Calculated properties

TiGeO4 [Cmmm]
functional: MACE-MPA-0+D3(BJ) (machine-learned potential)
cell volume per atom: 10.0 A^3/atom

Fe6GePt [P4/mmm]
functional: MACE-MPA-0 (machine-learned potential)
cell volume per atom: 12.6 A^3/atom

Hf2O14SnTiY4 [C2/m]
functional: MACE-MPA-0 (machine-learned potential)
cell volume per atom: 12.9 A^3/atom

GeO8Zr3 [P2/m]
functional: rigid-ion Morse (force field)
cell volume per atom: 11.9 A^3/atom
expt.: GeO8Zr3 (I-42m): volume = 10.91 Å³/atom (diffraction)

AlAsInP [P3m1]
functional: DFT (PBE)
cell volume per atom: 24.9 A^3/atom

AgCuIn4 [I422]
functional: DFT (PBEsol)
cell volume per atom: 20.3 A^3/atom

Cd2HgS5Zn2 [Cm]
functional: Stillinger-Weber (force field)
cell volume per atom: 22.8 A^3/atom

Ge2Si4Ta3 [C2]
functional: DFT (PBE)
cell volume per atom: 15.2 A^3/atom

PtNiSi2 [Pmn21]
functional: MACE-MPA-0 (machine-learned potential)
cell volume per atom: 13.8 A^3/atom

CuAu-ordered Ga2AsP [P-4m2]
functional: PET-OMAD-S (machine-learned potential)
cell volume per atom: 21.4 A^3/atom

β-Cu2O7P2 [C2/m]
functional: MACE-MPA-0 (machine-learned potential)
cell volume per atom: 11.8 A^3/atom
expt.: volume = 10.91 Å³/atom (diffraction)

HfOS3Sn [Cm]
functional: r2SCAN meta-GGA
cell volume per atom: 20.9 A^3/atom

Hg4S3SeTe4Zn4 [Pm]
functional: DFT (PBE)
cell volume per atom: 28.5 A^3/atom

Al8As3PSb4 [I-4m2]
functional: r2SCAN+D3(BJ)
cell volume per atom: 25.4 A^3/atom

Bi4ClI3S4 [Pm]
functional: PBE+D3(BJ)
cell volume per atom: 28.8 A^3/atom

Mo3Ta2 [Fmmm]
functional: MACE-MPA-0 (machine-learned potential)
cell volume per atom: 16.7 A^3/atom

Cu2GeSe3 [Cc]
functional: PET-MAD-S 1.6 (machine-learned potential)
cell volume per atom: 21.6 A^3/atom
expt.: volume = 21.48 Å³/atom (293 K, diffraction)

orthorhombic GeNi [Pnma]
functional: SevenNet-l3i5 (machine-learned potential)
cell volume per atom: 13.6 A^3/atom
expt.: volume = 13.40 Å³/atom (diffraction)

GeSSc2Te3 [Imm2]
functional: DFT-LDA
cell volume per atom: 25.4 A^3/atom

HfIn2MgO12Sc4 [C2]
functional: WC
cell volume per atom: 14.1 A^3/atom

Th [Fm-3m]
functional: optB88-vdW
cell volume per atom: 32.2 A^3/atom
expt.: volume = 32.86 Å³/atom (diffraction)

Hg2Te3Zn [Imm2]
functional: DFT (PBE)
cell volume per atom: 34.0 A^3/atom

zinc-blende GaP
functional: PET-MAD-S 1.6 (machine-learned potential)
cell volume per atom: 20.2 A^3/atom
expt.: volume = 20.24 Å³/atom (diffraction)

BaClNaO6Sr [F-43m]
functional: PBE+D3(BJ)
cell volume per atom: 12.5 A^3/atom

pretulite (O4PSc)
functional: DFT (PBE)
cell volume per atom: 10.8 A^3/atom
expt.: volume = 10.50 Å³/atom (diffraction)

FeNb4Se8 [C2/m]
functional: PBE+D3(BJ)
cell volume per atom: 18.9 A^3/atom

c-Si
functional: WC
cell volume per atom: 20.3 A^3/atom
expt.: volume = 20.02 Å³/atom (298 K, diffraction)

CdHg5S4Se4Zn2 [Amm2]
functional: Stillinger-Weber (force field)
cell volume per atom: 25.1 A^3/atom

CoAgCu2 [P3m1]
functional: EAM (force field)
cell volume per atom: 13.3 A^3/atom

ordered Rb0.5K0.5H [R-3m]
functional: DFT (PBE)
cell volume per atom: 25.1 A^3/atom

hexagonal close-packed Pb
functional: DFT-LDA
cell volume per atom: 29.4 A^3/atom
expt.: volume = 29.31 Å³/atom (diffraction)

C3Ge5 [P-43m]
functional: MACE-MPA-0 (machine-learned potential)
cell volume per atom: 14.6 A^3/atom